Simulation summary

LaMnFeC2 (lanthanum manganese iron carbide) (I-4m2) was studied in r²SCAN, where its ΔEf equals -0.1 eV/atom.

Pd2CuAu2 (C2/m) was studied in r²SCAN, where its partial DOS of Pd 4d states at EF per eV and Pd atom equals 0.38, its partial DOS of Cu 3d states at EF per eV and Cu atom equals 0.086 and its partial DOS of Au 5d states at EF per eV and Au atom equals 0.11.

Ca4Ti3O10 (Pbca) was studied in r²SCAN, where its b-axis electron effective mass equals 0.57 m0, its electron m* (∥ a) equals 0.75 m0 and its conduction-band effective mass along c equals 24 m0.

Within r²SCAN, Sc5Ge2Bi (I4/mcm) is found to have a density of states at the Fermi level of 0.69 per eV per atom.

Within r²SCAN, calcium sulfide (P6_3/mmc) is found to have a V/N of 23 Å3/atom. When CaS (Fm-3m) is measured, the volume is 23.03 Å³/atom (diffraction).

Within GW (G0W0 from r2SCAN), potassium stannate trihydrate (R-3) is found to have a calculated smallest direct band-gap energy Eg,dir of 7.18 eV, a Z(VBM) of 0.79, a CBM quasiparticle weight Z of 0.86, a calculated band gap in the presence of spin-orbit coupling of 7.18 eV and a calculated smallest direct gap including spin–orbit coupling (SOC) of 7.18 eV.

intermetallic BaCaAg2In2 (P-3m1) was studied in r²SCAN, where its principal EFG component Vzz at the Ba site equals -5.83 ×10²¹ V/m², its quadrupole asymmetry parameter for barium equals 0.00, its Ba NQCC (absolute value) equals 33.3 MHz, its Ba NQR frequency ν_NQR (highest line) equals 16.6 MHz, its principal EFG component Vzz at the Ca site equals 1.36 ×10²¹ V/m² and its quadrupole asymmetry parameter for calcium equals 0.00.

Within r2SCAN+rVV10, C17H22O5S (P1) is found to have a mean Bader charge on carbon atoms of 0.28 e, a mean Bader charge on hydrogen atoms of 0.06 e, a mean Bader charge on oxygen atoms of -1.18 e and a mean Bader charge on sulfur atoms of -0.03 e.

Within r²SCAN, Ca2Cu3Si (calcium copper silicide) (Cm) is found to have a ħω_p (intraband, unscreened) of 2.94 eV, a smallest eigenvalue of the unscreened plasma frequency tensor of 2.21 eV, a lowest plasmon frequency of 12.53 eV, a localised surface plasmon Q factor (−ε1/ε2) for 633 nm light of 0.13, a solar absorptance of an opaque sample of 42 % and a T_lum (film thickness 10 nm) of 25 %.

Within r2SCAN+rVV10, RbScP2S7 (C2) is found to have a mean Bader charge on rubidium atoms of 0.87 e, a mean Bader charge on scandium atoms of 1.87 e, a mean Bader charge on phosphorus atoms of 1.64 e and a mean Bader charge on sulfur atoms of -0.86 e.

intermetallic Sc7Hf (Fm-3m) was studied in r²SCAN, where its ħω_p (intraband, unscreened) equals 2.82 eV, its lowest plasmon frequency equals 7.61 eV, its localised surface plasmon Q factor (−ε1/ε2) for 633 nm light equals 0.37, its solar absorptance of an opaque sample equals 43 %, its T_lum (film thickness 10 nm) equals 38 % and its average interband dielectric loss factor ε″ over the 800–2500 nm band equals 31.

intermetallic Sr2Ir3CuGa4 (P-4m2) was studied in r²SCAN, where its N(EF) with SOC equals 0.45 per eV per atom.

Cs3TlW2S8 (cesium thallium tungsten sulfide) (P-3m1) was studied in r2SCAN+rVV10 shifted to the HSE06 gap, where its calculated absorption edge offset above Eg equals 0.13 eV, its optical absorption edge at 10 μm⁻¹ (direct transitions only) equals 2.73 eV, its direct absorption coefficient at 589 nm equals 0.00 per μm and its maximum theoretical PV efficiency for a 0.5-micrometer-thick absorber (direct absorption only) equals 7.9 %.

TlCdTeCl (P3m1) was studied in r2SCAN+rVV10, where its density of states effective mass for electrons equals 0.32 m0, its effective density of states in the conduction band at 300 K equals 4.6e+18 cm⁻³, its CB1–CB2 separation equals 2.04 eV, its hole eff. mass equals 1.1 m0, its hole density-of-states effective mass equals 2.6 m0 and its effective density of states in the valence band at 300 K equals 1e+20 cm⁻³.

TmYO2(CN2) (P3m1) was studied in r²SCAN, where its ΔEf equals -2.4 eV/atom.

Within r²SCAN, Sc2Te (scandium telluride) (Immm) is found to have a mean Bader charge on scandium atoms of 0.83 e and a mean Bader charge on tellurium atoms of -1.65 e.